Compound	Symmetry	System	Theory	Remark	Result	experiment
monoclinic CsSi	C2/c, monoclinic	-	r²SCAN+rVV10	-	cell volume per atom 38.3 Å^3/atom	CsSi (P-43n): volume = 38.53 Å³/atom (293 K, diffraction)
cubic Ni4O3	Pm-3m, cubic	-	RPBE	on (100)	zero-charge potential calculated with the RPBE functional -0.90 V; electrochemical double layer capacitance per unit area at the RPBE level 13.1 μF/cm²	-
triclinic AlPt12Sb3Sn8Te12	P1, triclinic	-	r²SCAN+rVV10	-	ΔEf -0.55 eV atom⁻¹	-
hexagonal B4CN3Rb	P-62m, hexagonal	V_{N}^{0}	r2SCAN meta-GGA	unsure	total magnetic moment change ΔM upon vacancy formation 0.00 Bohr magnetons	-
cubic GaNiSi	F-43m, cubic	-	r2SCAN meta-GGA	-	ΔEf -0.35 eV atom⁻¹	-
orthorhombic LaPt	Pnma, orthorhombic	-	r2SCAN meta-GGA	-	cell volume per atom 25.3 Å^3/atom	-
cubic AsCl6NaRb2	Fm-3m, cubic	-	r²SCAN+rVV10	-	cell volume per atom 27.3 Å^3/atom	-
orthorhombic B3CoKO6	C222_1, orthorhombic	-	r2SCAN meta-GGA	-	net magnetic moment μ 0.00 Bohr magnetons per atom	-